r²SCAN run on Ta4C2N in No. 166 finished: lattice parameter a = 3.139 Å, cell length c = 30.17 Å, crystallographic density Dx = 14.74 g/cm3, mean nearest-neighbour (NN) spacing = 2.184 Å, closest atom–atom distance = 2.161 Å
r²SCAN run on ZrHfGe2 in No. 26, point defect Pb_Ge (next to 2 Ge, 4 Hf and 3 Zr), 1 in 16 finished: lattice parameter a = 3.946 Å, unit cell dimension b = 5.402 Å, cell length c = 7.076 Å, ⟨dNN⟩ (dopant site, 9-fold coordination) = 2.907 Å, ΔV_atom/V_atom = 2.043 %
GGA-PBEsol run on RuScSi in No. 189 finished: lattice parameter a = 6.855 Å, cell length c = 3.332 Å, crystallographic density Dx = 6.398 g/cm3, mean nearest-neighbour (NN) spacing = 2.538 Å, Ru–neighbour distance averaged over the 4 closest atoms = 2.504 Å; vs lab value: a = 6.878, c = 3.375 Å (hexagonal Fe2P-type (ZrNiAl-type), 300 K, powder XRD)
r²SCAN run on Au3Cr in No. 139 finished: lattice parameter a = 4.116 Å, cell length c = 7.995 Å